Computed values

## ScSb₃Te₆ [R3̄m]
r2SCAN+rVV10 with the gap of HSE06, with independent particles results
extinction coefficient κ of the film at a wavelength of 193 nm: 1.52
n (film, λ = 193 nm): 1.07

## Sc₄InN₃ [P6₃/mmc]
DFT-r2SCAN results
magnetic moment per atom: 0.00 μ_B/atom

## Y₃AlN₂ [P6₃/mmc]
DFT-r2SCAN results
compression modulus: 109 GPa

## Ge₂Sb₂Se₅ [P3̄m1]
r2SCANh results
theoretical lowest direct bandgap: 0.78 eV
D_calc: 5.68 g/cm³
energy above the convex hull of competing phases: 85 meV/atom

## YZr₅O₁₂ [P1], (101̄) slab
DFT-r2SCAN results
remark: may be polar
E_surf: 1.25 J/m^2

## defect chalcopyrite ZnGa2Te4 [I-4]
DFT-r2SCAN results
dh: 0.0 pC/N
max. piezoelectric shear coefficient d_shear: 1.9 pC/N
maximum thickness-shear mode (TSM) coupling k²: 0.1 %

## Ga3O3N [R-3m]
DFT-r2SCAN results
compression modulus: 213 GPa

## L10-ordered MnGa
DFT-r2SCAN results
formation enthalpy: -0.23 eV atom⁻¹

## ZrNbP [Pnma]
DFT-r2SCAN results
D_calc: 6.97 g/cm³
energy above the convex hull of competing phases: -86 meV/atom
E_coh per atom: 6.37 eV atom⁻¹
DOS at EF: 0.45 per eV per atom

## Mg₃Rh₄Sb [R3̄m]
DFT-r2SCAN results
shear modulus: 84 GPa
Young's modulus: 212 GPa

## Ca₂MnTiO₆ [P2₁/c]
Boltzmann equation in r2SCAN+U results
proportion of κ_lat due to intermode phonon tunnelling at room temperature (Boltzmann transport, r²SCAN+U): 12.50 %
r2SCAN+U average phonon linewidth-to-frequency ratio at room temperature: 2.0 %

## Ca(N₃)₂ [Fddd], wavelength: 589
DFT-HSE06 results
HSE06 refractive index at 589 nm: 1.91
birefringence at 589 nm from the HSE06 band structure: 0.687

## Gd2TiO5 [Pnma], temperature: 300
Boltzmann equation in the hybrid HSE06 results
HSE06 mean relative line width of the phonon modes at room temperature from the Peierls-Boltzmann equation: 2.37 %
off-diagonal share of the lattice thermal conductivity at room temperature in an HSE06 BTE calculation: 8.75 %

## B2 CoAl [Pm3̄m]
DFT-PBEsol results
magnetic moment per atom: 0.00 μ_B/atom

## olivine LiFeAsO₄ [Pnma]
r2SCAN+U results
V/N: 11.2 Å3/atom

## V₂AlC MAX phase [P6₃/mmc]
DFT-PBEsol results
square-wire resistivity ρ (w = 8 nm, T = 300 K): 21.0 micro-ohm cm

## Ba₂GeTe₂Se₂ [P2₁/m]
DFT-HSE06 results
theoretical lowest direct bandgap: 1.57 eV
theoretical band gap with SOC: 1.40 eV

## TmZnSn₂ [P4/nmm], compare: mixture
DFT (LDA) results
remark: 4f levels left out
LDA equilibrium volume: 21.07 Å3/atom
E_form calculated within the LDA: -0.479 eV atom⁻¹

## Hf₄ZrC₄ [C2/m]
DFT-r2SCAN results
V/N: 14.0 Å3/atom

## dehydroxylated pyrophyllite (Al₂Si₄O₁₁) [P1̄]
r2SCAN+D4 results
compression modulus: 56 GPa

## Fe9O10 [P-1], double counting: fixed, bands: pbesol, kelvin: 600, wavelength: 633
PBEsol+DMFT at 600 K with no U on the anions and a fixed double counting results
remark: as a metal, which may be false
paramagnetic gap from the DMFT optics calculation: 0.0 eV
reflectance at a wavelength of 633 nm from dynamical mean-field theory: 25 %
absorption coefficient at a wavelength of 633 nm from dynamical mean-field theory: 23.3 per μm
ratio of DMFT to DFT optical spectral weight up to 0.5 eV: 13 %
fraction of incident solar energy absorbed by the flat metal surface in DMFT: 72 %
visible light transmittance of a 10 nm metal film (DMFT): 60 %

## Li₂EuSiSe₄ [I4̄2m]
DFT-r2SCAN results
remark: without scattering by spins
a-axis lattice thermal conductivity at room temperature (r2SCAN, phonon BTE): 2.07 W/m-K
κL along b at room temperature (r2SCAN, phonon BTE): 2.07 W/m-K
r2SCAN BTE lattice thermal conductivity along c at room temperature: 1.76 W/m-K
average lattice thermal conductivity κL at room temperature without isotope scattering (Boltzmann transport equation, r2SCAN): 2.01 W/m-K
κL along the highest-κ direction at room temperature (r2SCAN, BTE): 2.07 W/m-K

## K₂Ni₁₂As₇ [P6̄], compare: mixture
DFT (LDA) results
LDA equilibrium volume: 13.31 Å3/atom
E_form calculated within the LDA: -0.325 eV atom⁻¹
measured: volume 13.72 Å³/atom (diffraction)

## LuHgIn [P6₃mc], (101̄2) slab
DFT-PBEsol results
E_surf: 1.05 J/m^2

## V₆RhSi [Pm3̄]
r2SCAN+rVV10 results
magnetic moment per atom: 0.00 μ_B/atom

## Cd2SnSiAs4 [I-4], (211) surface
r2SCAN+rVV10 results
E_surf: 0.79 J/m^2

## MnVO₄ [Imma]
Boltzmann equation in r2SCAN results
proportion of κL due to wave-like phonon tunnelling at room temperature (Boltzmann equation, r2SCAN): 3.69 %
⟨Γ/ω⟩ (phonon BTE, r2SCAN, 300 K): 1.67 %

## NiAs-type ScTe, (101̄0) slab
DFT-PBEsol results
E_vac − EF: 3.75 eV

## Pd₂Te [Cmc2₁]
DFT-r2SCAN results
magnetic moment per atom: 0.00 μ_B/atom

## Sr5Rh6O18 [Im-3]
DFT-r2SCAN results
remark: only rough, in a semimetal
intermediate-to-maximum principal plasma frequency ratio: 0.36

## Ca₃Mg₄In₄ [Immm], (114) slab
DFT-r2SCAN results
E_surf: 0.76 J/m^2

## Cu₂AlBS₄ [I4̄]
DFT-HSE06 results
theoretical lowest direct bandgap: 3.02 eV
D_calc: 3.72 g/cm³
energy above the convex hull of competing phases: 12 meV/atom